Bi₂Ti₂O₇ in P2₁, #4 | r2SCANh | average volume per atom: 12.7 A^3/atom
Mg₂Ga₂(CN₂)₅ in P1̄, #2 | r2SCANh | average volume per atom: 11.1 A^3/atom
CoSnTa₂O₈ in Cmmm, #65 | r2SCAN+U | average volume per atom: 11.6 A^3/atom
Ti₃V₅Al in Imm2, #44 | GGA-PBEsol | average volume per atom: 14.3 A^3/atom
TiNbO₃N in P2₁, #4 | r²SCAN | average volume per atom: 10.3 A^3/atom
SnSe2 in R-3m | r2SCAN+rVV10 | average volume per atom: 26.5 A^3/atom; vs observed: SnSe2 (P-3m1): volume = 25.74 Å³/atom (diffraction)
LiNbO₃ in P2₁2₁2, #18 | HSE06 | average volume per atom: 10.8 A^3/atom; vs observed: LiNbO3 (R3c): volume = 10.61 Å³/atom (293 K, diffraction)
SbN in R3m, #160 | r²SCAN | average volume per atom: 19.6 A^3/atom
ZnCrSe₂ in P4̄m2, #115 | HSEsol | average volume per atom: 22.9 A^3/atom
KIn4(PF6)4Br in I4 | r2SCAN+rVV10 | average volume per atom: 15.6 A^3/atom
WMoAlB₂ in Cmcm, #63 | r²SCAN | average volume per atom: 11.1 A^3/atom
TaReNiB₂ in Imm2, #44 | GGA-PBEsol | average volume per atom: 10.3 A^3/atom
Cs₃PO₄ in Pnma, #62 | r²SCAN | average volume per atom: 22.1 A^3/atom
NbSiO3N in Ima2 | HSE06 | average volume per atom: 10.2 A^3/atom
Ta₃B₈ in Fmmm, #69 | r²SCAN | average volume per atom: 9.6 A^3/atom
Al₂S₃ in R3̄c, #167 | r²SCAN | average volume per atom: 17.2 A^3/atom